At the PET-OMAD-S+D3(BJ) (machine-learned potential) level, NbF5 [P4/n] (at 4.5 GPa) shows an average volume per atom of 11.7 Å3/atom. Experimentally, NbF5 (C2/m) at ambient pressure has a volume of 14.72 Å³/atom (diffraction).
According to DFT-r2SCAN, Cu2ZnO4 [I41/a] (-2.4% biaxial strain in the (001) plane) has a computed band gap Eg of 0.77 eV.
At the PBEsol+SOC level, B2 NiMn [#221] ((001) plane strained biaxially by +1%) shows a net magnetic moment μ of 2.14 μB/atom.
At the DFT-HSE06 level, FeRh2Al3 [#123] (applied [100]–[001] shear of +5.4%) shows a density of electronic states g(E) within roughly 0.2 eV on either side of the Fermi level of 0.153 states/eV per atom.
At the DFT-r2SCAN level, cobalt digermanide [#12] shows an average volume per atom of 14.2 Å3/atom.
At the rev-vdW-DF2 level, In4Al2N5Sb [P3m1] shows an average volume per atom of 16.4 Å3/atom.
According to DFT-PBEsol, Cu2GeSSe2 [#36] has a formation energy per atom of -0.25 eV per atom.
According to WC, TaCo4Au [F-43m] (no spin) (remark: doubtful: it includes the strain energy of another functional's geometry) has an energy difference ΔE relative to the calculation started from ferromagnetic (FM) order of 30.63 meV per Co atom.